rVV10 predicts that a 2D sheet of NiO8ICl [R3] (N = 2 layers) has a cleaving energy of 0.3 J m⁻².
DFT-r2SCAN gives Si4GeC3 [P-43m] an energy of mixing ΔE_mix (reference states: SiGe and SiC, both in space group F-43m) of 427.7 meV per atom.
DFT-r2SCAN predicts that Hf2PS2Cl [Pm] has a calculated band gap of 0.5 eV.
HSE06@PBE predicts that a 2D sheet of Sn3GeS4Se4 (remark: doubtful) has an electron affinity (EA) of 5.2 eV.
DFT-r2SCAN predicts that ScIn2N3 [Immm] has a hole effective mass (harmonic mean over directions) of 0.453 m_e and an energy of mixing ΔE_mix (reference states: ScN and InN, both in space group Fm-3m) of 40.96 meV per atom.
PET-MAD-S 1.6+D3(BJ) (machine-learned potential) gives Al6As4SbP [C222] a formation energy per atom of -0.5 eV/atom.
DFT (LDA) predicts that a neutral Ir vacancy in IrO2 [P42/mnm] (24-atom cell) has a DOS within ~0.4 eV of EF of 0.542 states/eV per atom.
PW91 predicts that Ba2AgSb (1 1 0) [Fm-3m] (8.7 Å thick) has an electron affinity (EA) of 2.8 eV.
DFT (LDA) predicts that a neutral H interstitial defect (H_i) in C [C2/m] (supercell of 36 atoms) has a M_tot per cell of 1 μ_B and a largest single-site spin moment (m_max) of 0.223 μ_B.
DFT-PBE gives the (100) surface of β-SbO2 [C2/c] (8.7 Å film) (remark: doubtful: it includes the strain energy of another functional's geometry) a surface energy per unit area of 1.0 J m⁻².
DFT-PBEsol predicts that Pb2ZrHfO6 [I4/m] has a V/N of 14 Å3/atom.
DFT-PBEsol predicts that a substitutional Bi impurity at the Fe site (BiFe) in FeAl2O4 [Fd-3m] (1 of 4 replaced) has a length of lattice vector a of 8.267 Å, an average distance from the dopant site to its 4 nearest neighbors of 2.149 Å and a change in cell volume per atom of 5.383 %.
DFT-PBEsol gives KAgBr2 (10-10) [P-3m1] (14.7 Å thick) a calculated band gap of 2.0 eV.
DFT-r2SCAN predicts that a 2D sheet of BiTaS4 [Cm] (1 ML) has a DOS within ~0.2 eV of EF of 0.199 states/eV per atom.
HSE06@PBE gives SnGeO4 [F222] a calculated band gap of 3.0 eV.
DFT-PBE gives the (010) surface of MoFeP [Pnma] (3.6 Å film) (remark: doubtful) a calculated band gap of 0.0 eV.
HSE06@PBE predicts that a 2D sheet of In2TeSe [Cm] (1 ML) has a calculated band gap of 2.1 eV.
DFT-PBE predicts that a 2D sheet of Sc6Se3TeS5 (remark: doubtful) has a VBM depth below vacuum of 6.3 eV.
DFT-r2SCAN predicts that a substitutional Ge impurity at the Ga site (GeGa) in chalcopyrite LiGaTe2 (1 of 10 replaced) has a length of lattice vector a of 6.377 Å, a lattice constant c of 11.91 Å, an average distance from the dopant site to its 4 nearest neighbors of 2.746 Å and a change in cell volume per atom of 0.770 %.
PBE0 gives Sr2ZrTiO6 [Amm2] a calculated band gap of 5.2 eV.
DFT-PBEsol gives a substitutional Cd impurity at the Al site (CdAl) in Cr2AlB2 MAB phase ((100) biaxial strain ε∥ = +1% (ordered-cell indexing), 1 of 5 sublattice sites) a substitution energy E_sub of 2.3 eV.
DFT-PBEsol predicts that K4ZnP2 (11-20) [R-3m] (11.2 Å thick) has an electron affinity (EA) of 2.1 eV.
In experiments on the (110) surface of Al (Fm-3m), the work function is 4.28 eV (fcc, (110) face). DFT-PBEsol predicts that the (110) surface of Al [Fm-3m] (12.8 Å film) has a workfunction of 4.2 eV.
PET-OMat-S (machine-learned potential) gives CoAl [R-3m] a V/N of 12 Å3/atom.
PBE+D3(BJ) predicts that ZrSn3Se8 [P-3m1] has a formation energy per atom of -0.6 eV/atom.
r²SCAN+D3(BJ) gives Mg2Ag4SiGeTe8 [C2] (remark: doubtful: it includes the strain energy of another functional's geometry) a formation energy per atom of -0.3 eV/atom.
Experimentally, ScAgP2S6 (P-31c) has a volume of 21.28 Å³/atom (diffraction). PBE+D3(BJ) gives ScAgP2S6 [P-31c] a V/N of 21 Å3/atom.
As measured, Mg2Si (Fm-3m) has a volume of 21.34 Å³/atom (diffraction). DFT-PBE gives Mg2Si [Fm-3m] a V/N of 21 Å3/atom.
As measured, HfTiO4 (orthorhombic, Pbcn) has an optical gap of 3.42 eV (film, annealed, indirect allowed transition, XPS Hf:Ti 0.38:0.62, optical absorption). DFT (LDA) predicts that HfTiO4 (1 0 0) [I-4m2] (3.9 Å thick) has a calculated band gap of 3.7 eV.
DFT-PBEsol predicts that the (010) surface of ZrTiSi2 [Pmn21] (13.5 Å film) (remark: doubtful: it includes the strain energy of another functional's geometry) has a surface energy per unit area of 2.7 J m⁻².
DFT-PBEsol predicts that hcp Gd (0001) [P63/mmc] (8.5 Å thick) (remark: doubtful) has a DOS within ~0.2 eV of EF of 2.881 states/eV per atom and a spin polarisation in the vicinity of the Fermi level of -20.45 %.
DFT-PBE gives Si6GeC3Sn2 [Cm] a V/N of 18 Å3/atom.